Calculated properties

| Formula | Space group | System | Functional | Remark | Result | experiment |
|---|---|---|---|---|---|---|
| CoPd<sub>3</sub>Pt<sub>4</sub>Si<sub>8</sub> | Pm | - | PET-OMat-S (machine-learned potential) | - | shear modulus (Hill average) 60.49 GPa; Young's modulus (Hill average) 161.5 GPa; Poisson's ratio (Hill average) 0.335; longitudinal speed of sound in a polycrystal 5.007 km/s; transverse speed of sound in a polycrystal 2.495 km/s; elastic Debye temperature 339.7 K | - |
| C<sub>2</sub>SiTa | P3m1 | - | PET-OMat-S (machine-learned potential) | - | shear modulus (Hill average) 82.96 GPa; Young's modulus (Hill average) 217.4 GPa; elastic constant C11 336.1 GPa; elastic constant C12 103.2 GPa; elastic constant C13 110.5 GPa; elastic constant C33 409.7 GPa | - |
| GeSeSnTe | R3m | - | DFT-LDA | - | shear modulus (Hill average) 30.86 GPa; Young's modulus (Hill average) 75.64 GPa; elastic constant C11 102.5 GPa; elastic constant C12 23.59 GPa; elastic constant C13 29.72 GPa | - |
| Ga<sub>2</sub>SSe | P-6m2 | - | PBE+D3(BJ) | - | shear modulus (Hill average) 19.90 GPa; Young's modulus (Hill average) 49.56 GPa; elastic constant C11 100.8 GPa; elastic constant C12 25.77 GPa; elastic constant C13 9.82 GPa | - |
| TiCoAl2 | P4/mmm | - | MACE-MPA-0 (machine-learned potential) | - | shear modulus (Hill average) 82.93 GPa; Young's modulus (Hill average) 209.9 GPa; Poisson's ratio (Hill average) 0.266; longitudinal speed of sound in a polycrystal 7.379 km/s; transverse speed of sound in a polycrystal 4.170 km/s; elastic Debye temperature 573.0 K | - |
| LuAl3O6 | R3 | - | SevenNet-l3i5 (machine-learned potential) | - | shear modulus (Hill average) 101.5 GPa; Young's modulus (Hill average) 258.6 GPa; elastic constant C11 362.4 GPa; elastic constant C12 157.5 GPa; elastic constant C13 98.83 GPa; elastic constant C33 303.9 GPa | - |
| B1 cadmium selenide | - | initial structure: rock salt | PBE+D3(BJ) | - | shear modulus (Hill average) 31.04 GPa; Young's modulus (Hill average) 81.02 GPa; energy relative to the wurtzite structure 53.63 meV/atom | CdSe (P63mc): shear modulus = 15.3 GPa, Young's modulus = 50 GPa |
| AlBiInP | Pm | - | DFT-LDA | doubtful | shear modulus (Hill average) 24.36 GPa; Young's modulus (Hill average) 63.85 GPa; Poisson's ratio (Hill average) 0.310; longitudinal speed of sound in a polycrystal 3.929 km/s; transverse speed of sound in a polycrystal 2.060 km/s; elastic Debye temperature 227.0 K | - |
| C<sub>6</sub>Ta<sub>5</sub>V | P-3m1 | - | PET-OMAD-S (machine-learned potential) | - | shear modulus (Hill average) 164.1 GPa; Young's modulus (Hill average) 416.8 GPa; elastic constant C11 509.9 GPa; elastic constant C12 174.6 GPa; elastic constant C13 222.5 GPa; elastic constant C33 452.9 GPa | - |
| Hf<sub>3</sub>N<sub>8</sub>Si<sub>3</sub> | P-6 | - | MACE-MPA-0 (machine-learned potential) | - | shear modulus (Hill average) 18.65 GPa; Young's modulus (Hill average) 53.58 GPa; elastic constant C11 166.4 GPa; elastic constant C12 155.9 GPa; elastic constant C13 91.60 GPa; elastic constant C33 251.4 GPa | - |
| BaNbO<sub>4</sub>Sr | I4mm | - | MACE-MPA-0 (machine-learned potential) | - | shear modulus (Hill average) 30.92 GPa; Young's modulus (Hill average) 84.05 GPa; elastic constant C11 195.7 GPa; elastic constant C12 41.47 GPa; elastic constant C13 63.70 GPa; elastic constant C33 164.8 GPa | - |
| AuNi | P4/mmm | - | EAM (force field) | doubtful: it relaxed to a cell whose proportions differ from the given one's by over 8% | shear modulus (Hill average) 36.60 GPa; Young's modulus (Hill average) 101.1 GPa; elastic constant C11 199.8 GPa; elastic constant C12 109.4 GPa; elastic constant C13 133.9 GPa; elastic constant C33 143.2 GPa | AuNi (alloy, Fm-3m): Young's modulus = 101 GPa (compression test) |
| InN<sub>3</sub>ScY | P-3m1 | - | PET-OMAD-S (machine-learned potential) | - | shear modulus (Hill average) 109.5 GPa; Young's modulus (Hill average) 271.5 GPa; elastic constant C11 333.8 GPa; elastic constant C12 101.8 GPa; elastic constant C13 90.19 GPa; elastic constant C33 330.8 GPa | - |
| In<sub>6</sub>N<sub>5</sub>P | P3m1 | - | DFT (PBEsol) | - | shear modulus (Hill average) 41.23 GPa; Young's modulus (Hill average) 110.6 GPa; elastic constant C11 176.5 GPa; elastic constant C12 92.00 GPa; elastic constant C13 78.90 GPa; elastic constant C33 194.1 GPa | - |
| GaInLa<sub>2</sub>O<sub>6</sub> | R3 | - | DFT (PBEsol) | - | shear modulus (Hill average) 35.23 GPa; Young's modulus (Hill average) 97.30 GPa; elastic constant C11 220.6 GPa; elastic constant C12 140.6 GPa; elastic constant C13 92.78 GPa | - |
| IrCuAl2 | P4/mmm | - | SevenNet-0 (machine-learned potential) | - | shear modulus (Hill average) 20.59 GPa; Young's modulus (Hill average) 59.55 GPa; elastic constant C11 242.1 GPa; elastic constant C12 147.2 GPa; elastic constant C13 169.5 GPa; elastic constant C33 204.1 GPa | - |
| CdHgS<sub>2</sub> | P-4m2 | - | Stillinger-Weber (force field) | - | shear modulus (Hill average) 32.34 GPa; Young's modulus (Hill average) 83.16 GPa; elastic constant C11 110.7 GPa; elastic constant C12 34.88 GPa; elastic constant C13 47.77 GPa; elastic constant C33 99.89 GPa | - |
| tantalum arsenide | I4<sub>1</sub>md | - | DFT (PBEsol) | - | shear modulus (Hill average) 98.10 GPa; Young's modulus (Hill average) 251.3 GPa; elastic constant C11 310.3 GPa; elastic constant C12 166.9 GPa; elastic constant C13 132.4 GPa; elastic constant C33 255.1 GPa | - |
| rock-salt tin monoselenide | - | - | SevenNet-0 (machine-learned potential) | - | shear modulus (Hill average) 19.45 GPa; Young's modulus (Hill average) 51.36 GPa; elastic constant C11 112.7 GPa; elastic constant C12 15.01 GPa; elastic constant C44 9.32 GPa; Poisson's ratio (Hill average) 0.320 | SnSe (α, Pnma): shear modulus = 16 GPa, Young's modulus = 39 GPa, Poisson's ratio = 0.22 |
| NaLaBiI | P4/mmm | - | DFT-LDA | doubtful | shear modulus (Hill average) 17.58 GPa; Young's modulus (Hill average) 45.76 GPa; elastic constant C11 61.99 GPa; elastic constant C12 48.75 GPa; elastic constant C13 11.22 GPa; elastic constant C33 81.15 GPa | - |
| PdPtTi<sub>2</sub> | Pmm2 | - | EAM (force field) | - | shear modulus (Hill average) 35.44 GPa; Young's modulus (Hill average) 98.67 GPa; Poisson's ratio (Hill average) 0.392; longitudinal speed of sound in a polycrystal 4.453 km/s; transverse speed of sound in a polycrystal 1.876 km/s; elastic Debye temperature 248.7 K | - |
| BaO<sub>6</sub>SrZr<sub>2</sub> | Fm-3m | - | DFT (PBEsol) | - | shear modulus (Hill average) 96.55 GPa; Young's modulus (Hill average) 242.2 GPa; elastic constant C11 334.0 GPa; elastic constant C12 79.06 GPa; elastic constant C44 80.09 GPa | - |
| TiCr3N4 | Pm-3m | - | PET-OMat-S (machine-learned potential) | - | shear modulus (Hill average) 117.1 GPa; Young's modulus (Hill average) 304.2 GPa; elastic constant C11 515.3 GPa; elastic constant C12 121.5 GPa; elastic constant C44 81.52 GPa; Poisson's ratio (Hill average) 0.299 | - |
| Zr₂NP | R3̄m, no. 166 | - | PET-OMat-S (machine-learned potential) | - | shear modulus (Hill average) 103.7 GPa; Young's modulus (Hill average) 260.2 GPa; elastic constant C11 296.8 GPa; elastic constant C12 109.6 GPa; elastic constant C13 117.5 GPa; elastic constant C33 308.6 GPa | - |
| FePt | Pm-3m | - | EAM (force field) | not the ground state | shear modulus (Hill average) 66.65 GPa; Young's modulus (Hill average) 183.4 GPa; elastic constant C11 291.3 GPa; elastic constant C12 223.3 GPa; elastic constant C44 104.3 GPa; Poisson's ratio (Hill average) 0.376 | FePt (P4/mmm): shear modulus = 90.5 GPa (293 K, electromagnetic acoustic resonance), Young's modulus = 237.2 GPa (293 K, electromagnetic acoustic resonance), Poisson's ratio = 0.31 (293 K, electromagnetic acoustic resonance) |
| wurtzite gallium(III) nitride | - | - | DFT (PBEsol) | - | shear modulus (Hill average) 106.9 GPa; Young's modulus (Hill average) 270.7 GPa; elastic constant C11 350.3 GPa; elastic constant C12 134.9 GPa; elastic constant C13 95.15 GPa | shear modulus = 121 GPa (wurtzite, single crystal, indentation), Young's modulus = 295 GPa (nanoindentation), C11 = 390 GPa (wurtzite, single crystal, bulk), C12 = 143 GPa (wurtzite), C13 = 106 GPa (single crystal, 300 K) |
| O<sub>5</sub>SbTa | P2/m | - | MACE-MPA-0 (machine-learned potential) | - | shear modulus (Hill average) 96.50 GPa; Young's modulus (Hill average) 244.8 GPa | - |
| NiRuSi<sub>2</sub> | P2<sub>1</sub> | - | PET-OMat-S (machine-learned potential) | - | shear modulus (Hill average) 92.57 GPa; Young's modulus (Hill average) 242.3 GPa; Poisson's ratio (Hill average) 0.309; longitudinal speed of sound in a polycrystal 6.764 km/s; transverse speed of sound in a polycrystal 3.558 km/s; elastic Debye temperature 513.7 K | - |
| GeO<sub>7</sub>SiY<sub>2</sub> | Cm | - | SevenNet-l3i5+D3(BJ) (machine-learned potential) | - | shear modulus (Hill average) 49.59 GPa; Young's modulus (Hill average) 131.9 GPa | - |
| Al3PAsSb | P3m1 | - | DFT (PBEsol) | - | shear modulus (Hill average) 36.33 GPa; Young's modulus (Hill average) 92.47 GPa; elastic constant C11 121.9 GPa; elastic constant C12 42.31 GPa; elastic constant C13 36.56 GPa | - |
| PtSiTi | Pnma | at the lattice parameters of ZrPtSi | PET-MAD-S 1.6 (machine-learned potential) | - | shear modulus (Hill average) 58.66 GPa; Young's modulus (Hill average) 153.2 GPa | - |
| Ba<sub>8</sub>Bi<sub>4</sub>FN | C2/m | - | PET-MAD-S 1.6 (machine-learned potential) | - | shear modulus (Hill average) 17.42 GPa; Young's modulus (Hill average) 43.71 GPa | - |